{"compound": "TiGeO4", "space_group": "P21/c", "method": "DFT (PBE)", "calculated band gap E_g [eV]": 1.47}
{"compound": "ordered YSc0.5In1.5N3", "space_group": "C2, no. 5", "method": "rSCAN", "calculated band gap E_g [eV]": 1.78}
{"compound": "GaS", "system": "atomically thin sheet", "method": "HSE06 hybrid DFT", "calculated band gap E_g [eV]": 3.30}
{"compound": "LaOs3Pb2", "space_group": "P6/mmm, no. 191", "method": "RPBE", "calculated band gap E_g [eV]": 0.00}
{"compound": "Nb3Ta3PtAl", "space_group": "R3, no. 146", "system": "+2.25% isotropic strain within the (0001) plane", "method": "DFT (PBE)", "calculated band gap E_g [eV]": 0.00}
{"compound": "WMoSe2Te2", "space_group": "P3m1", "system": "at 0.5 GPa", "method": "DFT-LDA", "calculated band gap E_g [eV]": 0.55}
{"compound": "ordered AgCl0.5Br0.5", "space_group": "Amm2, no. 38", "method": "HSE06@PBE", "calculated band gap E_g [eV]": 1.57}
{"compound": "Na2Te", "space_group": "P63/mmc, no. 194", "method": "DFT-LDA", "calculated band gap E_g [eV]": 0.78}
{"compound": "Y2ScAlO6", "space_group": "P-6m2, no. 187", "system": "-0.5% isotropic strain within the (0001) plane", "method": "r2SCAN meta-GGA", "calculated band gap E_g [eV]": 3.62}
{"compound": "SrBaRhO4", "space_group": "I4mm", "system": "+2.4% biaxial strain in the (001) plane, other dimensions held", "method": "DFT (PBEsol)", "calculated band gap E_g [eV]": 0.00}
{"compound": "CoPdGe2", "space_group": "P21", "system": "-3% biaxial strain in the (001) plane", "method": "vdW-DF-cx", "calculated band gap E_g [eV]": 0.00}
{"compound": "GeSc2Te4", "space_group": "Cccm", "method": "PBE0", "calculated band gap E_g [eV]": 1.48}
{"compound": "GeSi3", "space_group": "P3m1", "system": "at 8 GPa", "method": "HSE06 hybrid DFT", "calculated band gap E_g [eV]": 0.76}
{"compound": "hexagonal CsMgCl3", "system": "-2.4% isotropic strain within the (0001) plane", "method": "DFT (PBE)", "calculated band gap E_g [eV]": 5.24, "observed": "unstrained CsMgCl3 (P63/mmc): band gap = 8.5 eV"}
{"compound": "FeNbO4", "space_group": "F222, no. 22", "method": "HSE06 hybrid DFT", "calculated band gap E_g [eV]": 2.77, "observed": "FeNbO4 (alloy, Pbcn): band gap = 2.08 eV (photoelectrochemical spectral response)"}
{"compound": "matlockite-type SrFBr", "space_group": "P4/nmm, no. 129", "system": "+3.6% shear deformation between [001] and [110]", "method": "HSE06@PBE", "calculated band gap E_g [eV]": 6.37}
{"compound": "LiCuHgI4", "space_group": "P222, no. 16", "method": "mBJ", "calculated band gap E_g [eV]": 0.97}
{"compound": "ordered Mg0.25Cd0.125Zn0.625Se", "space_group": "R3m, no. 160", "system": "-1% isotropic strain within the (0001) plane", "method": "DFT (PBE)", "calculated band gap E_g [eV]": 0.94}
{"compound": "Rb2CdSe2O6", "space_group": "R-3m, no. 166", "method": "DFT-LDA", "calculated band gap E_g [eV]": 4.00, "observed": "band gap = 4.75 eV (powder, UV-vis diffuse reflectance)"}
{"compound": "WTiRu2O8", "space_group": "P2/m", "system": "+1.5% uniaxial strain along [001], other dimensions held", "method": "r2SCAN meta-GGA", "calculated band gap E_g [eV]": 0.00}
{"compound": "BiGaN2", "space_group": "P3m1, no. 156", "system": "fixed InGaN2 cell", "method": "DFT-LDA", "calculated band gap E_g [eV]": 0.00}
{"compound": "In2GaTe2Se", "space_group": "Immm", "method": "DFT (PBEsol)", "calculated band gap E_g [eV]": 0.00}
{"compound": "InGaS3", "space_group": "C2/m", "method": "GLLB-SC", "calculated band gap E_g [eV]": 1.80, "observed": "InGaS3 (P61): band gap = 2.73 eV (imaging spectroscopic ellipsometry)"}
{"compound": "B4NP3", "space_group": "R3m, no. 160", "method": "HSE03", "calculated band gap E_g [eV]": 1.51}
{"compound": "cubic RbNiF3", "method": "MS2", "calculated band gap E_g [eV]": 3.00}
{"compound": "GeSi2N4", "space_group": "Cc, no. 9", "system": "+2% biaxial strain in (001), no Poisson relaxation", "method": "HSE06@PBE", "calculated band gap E_g [eV]": 4.31}
{"compound": "YInN2", "space_group": "P-3m1, no. 164", "method": "HSE06 hybrid DFT", "calculated band gap E_g [eV]": 1.81}
{"compound": "Cd2TiSiO6", "space_group": "Fm-3m, no. 225", "system": "fixed Ca2TiSiO6 cell", "method": "r2SCAN+D3(BJ)", "calculated band gap E_g [eV]": 1.17}
{"compound": "Mg2STe", "space_group": "P3m1", "system": "-2.4% biaxial strain in the (11-20) plane", "method": "PBEsol0", "calculated band gap E_g [eV]": 2.90}
{"compound": "CuAu-I Ga0.5Al0.5As", "system": "+2% isotropic strain within the (001) plane", "method": "HSE06@PBE", "calculated band gap E_g [eV]": 1.26}
{"compound": "SnMoSe4", "space_group": "P-6m2", "method": "HSE03", "calculated band gap E_g [eV]": 0.00}
{"compound": "RuSe2", "space_group": "Pnnm, no. 58", "method": "HSE06 hybrid DFT", "calculated band gap E_g [eV]": 1.38, "observed": "RuSe2 (pyrite, Pa-3): optical gap = 1.0 eV (polycrystal)"}